Calculated properties

HfTiSn2C4 (space group P3m1), -3% biaxial strain in the (11-20) plane by GW (G0W0 from r2SCAN) -> theoretical smallest valence-to-conduction band gap at the same k-point 1.791 eV
N (space group Immm), at 1.5 GPa by vdW-DF3-opt1 -> theoretical smallest valence-to-conduction band gap at the same k-point 7.053 eV; vs experiment: N2 (Pa-3): optical gap = 8.5 eV (film, 6 K, VUV absorption)
Fr2RhF5 (space group P4/mmm), -2% biaxial strain in the (001) plane by HSE06 hybrid DFT -> theoretical smallest valence-to-conduction band gap at the same k-point 2.581 eV, largest local spin magnetic moment μ<sub>spin</sub> 0.004 μB
4H-carborundum, at 5 GPa by HSE06 hybrid DFT -> theoretical smallest valence-to-conduction band gap at the same k-point 4.421 eV; vs experiment: SiC (cubic, F-43m) at ambient pressure: smallest direct gap = 6.0 eV (300 K)
AgH<sub>4</sub>MoNSe<sub>4</sub> (space group No. 82), on the lattice of AgH4MoNS4 by HSE06+D3 -> theoretical smallest valence-to-conduction band gap at the same k-point 1.781 eV
CsHS (space group P21/m), +1% biaxial strain in the (010) plane, other dimensions held by rSCAN -> theoretical smallest valence-to-conduction band gap at the same k-point 3.485 eV
CaN<sub>2</sub>Zr (space group No. 166), at 4 GPa by M06-SX -> theoretical smallest valence-to-conduction band gap at the same k-point 2.396 eV
α-silver gallate, +4.5% shear strain between [1-100] and [11-20] by AM05 -> theoretical smallest valence-to-conduction band gap at the same k-point 1.807 eV; vs experiment: unstrained AgGaO2 (Pna21): band gap = 2.2 eV (powder)
AsGa<sub>2</sub>In<sub>2</sub>P<sub>2</sub>Sb (space group No. 6), at 0.5 GPa by HISS -> theoretical smallest valence-to-conduction band gap at the same k-point 1.082 eV
AgCuGeS<sub>2</sub>Te (space group No. 8), +3% biaxial strain in the (010) plane by r2SCANh -> theoretical smallest valence-to-conduction band gap at the same k-point 1.058 eV, E(ε) − E(0) 14.15 meV/atom, mean in-plane normal stress in the tension-positive convention 3.162 GPa
AgInSe<sub>3</sub>Sr (space group No. 63) by r2SCAN+D3(BJ) -> theoretical smallest valence-to-conduction band gap at the same k-point 0.571 eV
Cs<sub>2</sub>HfF<sub>6</sub> (caesium hexafluorohafnate) (space group No. 225) by rSCAN -> theoretical smallest valence-to-conduction band gap at the same k-point 8.078 eV
Li<sub>2</sub>N<sub>2</sub>Sn (space group No. 164) by DD-RSH-CAM -> theoretical smallest valence-to-conduction band gap at the same k-point 3.712 eV
Mg<sub>2</sub>SiO<sub>4</sub> (dimagnesium silicate) (space group No. 164), +1.2% uniaxial strain along [11-20] by vdW-DF2 -> theoretical smallest valence-to-conduction band gap at the same k-point 4.498 eV; vs experiment: unstrained Mg2SiO4 (forsterite, Pnma): band gap = 8.7 eV (300 K, normal-incidence specular reflectance)
I<sub>6</sub>SrTh (space group No. 148) by revTPSS -> theoretical smallest valence-to-conduction band gap at the same k-point 3.318 eV
Cd<sub>2</sub>MgS<sub>3</sub> (space group No. 164) by LDA+U -> theoretical smallest valence-to-conduction band gap at the same k-point 1.307 eV
O<sub>8</sub>Si<sub>3</sub>Sn (space group No. 65) by PBEsol0 -> theoretical smallest valence-to-conduction band gap at the same k-point 6.216 eV
PbHfO<sub>3</sub> (lead hafnium oxide) (space group No. 148) by HSE06 hybrid DFT (remark: doubtful: it relaxed to a cell whose proportions differ from the given one's by over 8%) -> theoretical smallest valence-to-conduction band gap at the same k-point 4.845 eV; vs experiment: PbHfO3 (perovskite, Pbam): band gap = 3.4 eV (optical measurement)
Be2SnZn2Se5 (space group Imm2) by HSE06 hybrid DFT -> theoretical smallest valence-to-conduction band gap at the same k-point 1.307 eV
AlGaN<sub>2</sub> (space group No. 160), at 6 GPa by HSE06 hybrid DFT -> theoretical smallest valence-to-conduction band gap at the same k-point 4.294 eV
InB3N4 (space group Cm), -0.5% biaxial strain in the (001) plane by HSE06 hybrid DFT -> theoretical smallest valence-to-conduction band gap at the same k-point 1.798 eV
AsIn<sub>4</sub>P<sub>2</sub>Sb (space group No. 121) by r2SCAN+rVV10 -> theoretical smallest valence-to-conduction band gap at the same k-point 0.363 eV
alpha-dilithium oxide, +1% uniaxial strain along [001], other dimensions held by DD-RSH-CAM -> theoretical smallest valence-to-conduction band gap at the same k-point 9.091 eV
PbSe (lead monoselenide) (space group No. 11), at 1.5 GPa by HSE06 hybrid DFT -> theoretical smallest valence-to-conduction band gap at the same k-point 0.877 eV; vs experiment: PbSe (rocksalt, Fm-3m) at ambient pressure: smallest direct gap = 0.29 eV (300 K, direct)